compound; symmetry; method; volume [Å^3/atom]; lab value
VHf2NaF11; C2/m, no. 12; r²SCAN+U; 14.3; volume = 14.25 Å³/atom (diffraction)
HgAc2IO8; C2/m, no. 12; r2SCAN meta-GGA; 16.4; -
GaY6Se3S2; C2/m, no. 12; r2SCAN meta-GGA; 23.5; -
Hg2P2Se6; C2/c, no. 15; r²SCAN+rVV10; 25.5; volume = 25.06 Å³/atom (diffraction)
Y2C; P6_3/mmc, no. 194; r2SCAN meta-GGA; 23.4; Y2C (R-3m): volume = 22.71 Å³/atom (diffraction)
Y2RhCu2; C2/m; r2SCAN meta-GGA; 19.6; -
Zn2O2F4; Cm, no. 8; r²SCAN+rVV10; 12.6; -
CuAu2Sn4; C2/m; r2SCAN meta-GGA; 22.7; -